C31H19N3 (space group Cc) was studied in rVV10, where its lattice constant a equals 16.57 Å, its lattice constant b equals 14.04 Å, its lattice constant c equals 9.114 Å, its density equals 1.365 g/cm³, its mean distance to the nearest neighbour equals 1.169 Å and its β of the conventional cell equals 95.75 °.
Within r²SCAN+D3(BJ), C2H6Se6 (space group P2_1/c) (external pressure of 6 GPa) is found to have a lattice constant a of 7.356 Å, a lattice constant b of 3.721 Å, a lattice constant c of 14.30 Å, a density of 4.422 g/cm³, a mean distance to the nearest neighbour of 1.536 Å and a shortest distance from C to its first shell of neighbours of 1.425 Å.
When Y4Co4Ga (C2/m) is measured, a = 10.233, b = 4.115, c = 8.811 Å (single-crystal and powder diffraction, on the paper's own axes). Within DFT (r2SCAN), Y4Co4Ga (space group C2/m) is found to have a lattice constant a of 10.10 Å, a lattice constant b of 4.080 Å, a lattice constant c of 8.839 Å, a density of 6.441 g/cm³, a mean distance to the nearest neighbour of 2.533 Å and a β of the conventional cell of 110.6 °.
Within DFT (PBEsol), Ru4Pt3 (space group Imm2) is found to have a lattice constant a of 2.697 Å, a lattice constant b of 3.827 Å, a lattice constant c of 19.02 Å, a density of 16.74 g/cm³ and a mean distance to the nearest neighbour of 2.641 Å.
Cd2FeHgTe4 (space group Pmm2) (+0.75% uniaxial strain parallel to [010]) was studied in hybrid DFT (HSE06), where its lattice constant a equals 4.599 Å, its lattice constant b equals 9.243 Å, its lattice constant c equals 6.391 Å, its density equals 6.061 g/cm³, its mean distance to the nearest neighbour equals 2.768 Å and its shortest distance from Hg to its first shell of neighbours equals 2.839 Å.
Within r²SCAN+D3(BJ), CCl2F3I (space group Cmce) is found to have a lattice constant a of 6.885 Å, a lattice constant b of 8.013 Å, a lattice constant c of 21.33 Å, a density of 3.012 g/cm³ and a mean distance to the nearest neighbour of 1.783 Å.
W3ZrS7Te (space group P3m1) (+1.6% biaxial strain in the (0001) plane) was studied in r²SCAN+D3(BJ), where its lattice constant a equals 3.355 Å, its lattice constant c equals 24.99 Å, its density equals 6.782 g/cm³, its mean distance to the nearest neighbour equals 2.487 Å, its shortest distance from S to its first shell of neighbours equals 2.426 Å and its longest distance from S to its first shell of neighbours equals 2.526 Å.
BeCuGaSe3 (space group P1) (Cm order with 71% unlike pairs) was studied in hybrid DFT (HSE06), where its lattice constant a equals 3.843 Å, its lattice constant b equals 5.508 Å, its lattice constant c equals 6.669 Å, its density equals 5.160 g/cm³ and its mean distance to the nearest neighbour equals 2.286 Å.
In the lab, UNi4In (F-43m) shows a = 6.89 Å (UNi5 type). Within DFT (PBEsol), UNi4In (space group F-43m) is found to have a lattice constant a of 6.922 Å, a density of 11.77 g/cm³, a mean distance to the nearest neighbour of 2.579 Å, a shortest distance from U to its first shell of neighbours of 2.871 Å and a longest distance from U to its first shell of neighbours of 2.998 Å.
InSbSTe2 (space group Imm2) was studied in DFT (PBEsol), where its lattice constant a equals 4.147 Å, its lattice constant b equals 6.051 Å, its lattice constant c equals 21.90 Å, its density equals 6.331 g/cm³ and its mean distance to the nearest neighbour equals 2.889 Å.
Within DFT (r2SCAN), FeCo2B (space group Pnma) ((010) biaxial strain, ε = -1.2%) is found to have a lattice constant a of 5.201 Å, a lattice constant b of 6.587 Å, a lattice constant c of 4.387 Å, a density of 8.155 g/cm³, a mean distance to the nearest neighbour of 2.043 Å and a shortest distance from Fe to its first shell of neighbours of 2.119 Å.
Measurements on KTlO (C2/m) find a = 12.87, b = 3.621, c = 6.286 Å (structure determination, on the paper's own axes). Within DFT (PBEsol), KTlO (space group C2/m) (-2.4% uniaxial strain parallel to [010]) is found to have a lattice constant a of 12.94 Å, a lattice constant b of 3.518 Å, a lattice constant c of 6.279 Å, a density of 6.328 g/cm³, a mean distance to the nearest neighbour of 2.449 Å and a shortest distance from Tl to its first shell of neighbours of 2.357 Å.
NaLaTi2O6 (space group P4/mmm) (-1.6% uniaxial strain parallel to [110]) was studied in DFT (r2SCAN), where its lattice constant a equals 3.843 Å, its lattice constant c equals 7.865 Å, its density equals 5.056 g/cm³, its mean distance to the nearest neighbour equals 2.078 Å, its shortest distance from La to its first shell of neighbours equals 2.661 Å and its longest distance from La to its first shell of neighbours equals 2.744 Å.
Within DFT (r2SCAN), Nb4Ga2BC (space group P-31m) is found to have a lattice constant a of 5.480 Å, a lattice constant c of 13.62 Å, a density of 7.509 g/cm³ and a mean distance to the nearest neighbour of 2.351 Å.
Pb2Sn2SeS3 (space group Cmmm) (+1% uniaxial strain parallel to [001]) was studied in DFT (r2SCAN), where its lattice constant a equals 8.360 Å, its lattice constant b equals 11.90 Å, its lattice constant c equals 4.244 Å, its density equals 6.503 g/cm³, its mean distance to the nearest neighbour equals 2.956 Å and its shortest distance from Se to its first shell of neighbours equals 3.013 Å.
Within DFT (r2SCAN), Co4PtRh3 (space group R3m) is found to have a lattice constant a of 2.643 Å, a lattice constant c of 50.76 Å, a density of 12.00 g/cm³, a mean distance to the nearest neighbour of 2.527 Å, a shortest distance from Pt to its first shell of neighbours of 2.643 Å and a longest distance from Pt to its first shell of neighbours of 2.838 Å.